Simulation summary

| crystal | space group | system | theory | remark | result | lab value |
|---|---|---|---|---|---|---|
| thallium tin selenide (Tl<sub>2</sub>SnSe<sub>3</sub>) | P-1 | - | HSE06@PBE | - | calculated minimum direct energy gap 1.264 eV | Tl2SnSe3 (Pnma): band gap = 1.3 eV |
| CsCd4P3 | R-3m | - | LDA | - | V/N 25 Å3/atom | - |
| magnesium tin zinc oxide (MgSn<sub>2</sub>ZnO<sub>4</sub>) | Pm | - | GGA-PBEsol | - | E<sub>f</sub> -1.5 eV/atom | - |
| Ge2 Pb1 Si1 | R3m | +2.4% [0001] uniaxial strain | WC | - | calculated band gap 0.0 eV | - |
| tetragonal SrTiO<sub>3</sub> | - | - | GGA-PBE | - | V/N 12 Å3/atom | volume = 11.84 Å³/atom (diffraction) |
| In2Al4N3Sb3 | P3m1 | - | LDA | - | electronic DOS in a window of about ±0.4 eV centered on the Fermi energy 0.278 states/eV per atom | - |
| cesium vanadium bromide (CsVBr<sub>3</sub>) | P6<sub>3</sub>/mmc | biaxially strained by +4.5% in the (10-10) plane, cell otherwise fixed | HSE06+D3(BJ) | not the ground state | maximum atom-resolved spin moment 2.574 μ_B | unstrained CsVBr3 (P63/mmc): ordered moment = 1.87 μB (for V, neutron diffraction) |
| Ge1 Pt8 Si7 | Cm | - | SevenNet-0 (machine-learned potential) | - | lowest zone-center optical phonon frequency (negative if imaginary) -27.74 1/cm | - |
| tungsten molybdenum selenide (WMoSe<sub>4</sub>) | - | 2D sheet | SCAN | - | average electron effective mass 0.43 m0 | - |
| intermetallic CoAgZn<sub>2</sub> | P4/mmm | -1% isotropic strain within the (001) plane | PET-MAD-S 1.6 (machine-learned potential) | without LO-TO splitting | top zone-centre optical mode 246 1/cm | - |
| intermetallic Mg<sub>2</sub>Pt | P6<sub>2</sub>22 | biaxially strained by +2% in the (10-10) plane, cell otherwise fixed | WC | - | calculated band gap 0.0 eV | - |
| Nb2HfSi6 | C222 | - | PET-OMat-S (machine-learned potential) | - | E<sub>f</sub> -0.5 eV/atom | - |
| zinc tin hydride (ZnSnH<sub>6</sub>) | Imma | - | PET-OMat-S (machine-learned potential) | without LO-TO splitting | top zone-centre optical mode 1581 1/cm | - |
| Ge1 Si2 Sn1 | Cm | biaxially strained by +1% in the (001) plane, cell otherwise fixed | GGA-PBE | - | electronic DOS in a window of about ±0.4 eV centered on the Fermi energy 0.087 states/eV per atom; strain-induced change in total energy 2.444 meV/atom; mean in-plane normal stress in the tension-positive convention 1.516 GPa | - |
| indium lithium oxide (InLiO) | P4/mmm | +1.5% isotropic strain within the (001) plane | MACE-MPA-0 (machine-learned potential) | without LO-TO splitting | top zone-centre optical mode 362 1/cm | - |
| Br1 Cl1 K2 | Cm | - | r²SCAN | - | E<sub>f</sub> -2.1 eV/atom | - |
| Ga1 In1 S1 Se1 | P-3m1 | +2.4% isotropic strain within the (0001) plane | PET-MAD-S 1.6+D3(BJ) (machine-learned potential) | - | strain-induced change in total energy 8.862 meV/atom; mean in-plane normal stress in the tension-positive convention 2.235 GPa | - |
| Bi2FeAlO6 | C2/m | - | rSCAN | doubtful: the result may owe much to the strain of another method's geometry | electronic DOS in a window of about ±0.2 eV centered on the Fermi energy 0.129 states/eV per atom; spin polarization ratio near the Fermi energy -48.65 %; maximum atom-resolved spin moment 3.897 μ_B | - |
| intermetallic MnFe<sub>2</sub>Al | I4/mmm | -1% isotropic strain within the (100) plane | HSE | - | maximum atom-resolved spin moment 3.140 μ_B | - |
| Mg5ZnO6 | P2/m | -1.2% uniaxial strain along [001] | GGA-PBE | - | V/N 10 Å3/atom | - |
| GeSiO4 | Cmmm | - | GW (G₀W₀@PBE) | - | calculated band gap 5.5 eV | - |
| I1 Pb1 Sc1 Se2 | I-4m2 | - | r²SCAN | - | calculated band gap 1.3 eV | - |
| TiMoRe2 | Fm-3m | -3% biaxial strain in the (110) plane | PET-OMat-S (machine-learned potential) | - | V/N 15 Å3/atom | - |
| SrGa2 | P6/mmm | - | PET-OMat-S (machine-learned potential) | - | E<sub>f</sub> -0.5 eV/atom | - |
| intermetallic BaSrGa<sub>8</sub> | C2/m | -2% [100] uniaxial strain | GGA-PBE | - | electronic DOS in a window of about ±0.2 eV centered on the Fermi energy 0.267 states/eV per atom; strain-induced change in total energy 1.944 meV/atom; uniaxial stress (tension positive) -1.439 GPa | - |
| InGa3Se4 | Cm | +1.6% biaxial strain in the (100) plane, other dimensions held | optB88-vdW | - | direction-averaged hole mass m<sub>h</sub> (harmonic mean) 0.146 m0 | - |
| intermetallic MnPdPtNi | Pmmm | - | LDA | - | net magnetization 1.1 μ_B/atom | - |
| hafnium zirconium oxide (HfZr<sub>3</sub>O<sub>8</sub>) | P-4m2 | - | GGA-PBE | - | calculated minimum direct energy gap 4.231 eV | - |
| rutile GeO<sub>2</sub> | - | under 4 GPa pressure | LDA | - | low-frequency dielectric constant 12 | GeO2 (P42/mnm) at ambient pressure: static permittivity = 14.5 (single crystal, in the basal plane, infrared reflectance) |
| C4 Si2 Ta3 Ti3 | P3m1 | biaxially strained by +4.5% in the (10-10) plane, cell otherwise fixed | SevenNet-0 (machine-learned potential) | - | strain-induced change in total energy 64.42 meV/atom; mean in-plane normal stress in the tension-positive convention 16.59 GPa | - |
| B1 NaF | - | - | r²SCAN | - | V/N 12 Å3/atom | volume = 12.49 Å³/atom (341 K, diffraction) |
| Sn3CGe2 | P3m1 | - | LDA | doubtful | electronic DOS in a window of about ±0.2 eV centered on the Fermi energy 0.134 states/eV per atom | - |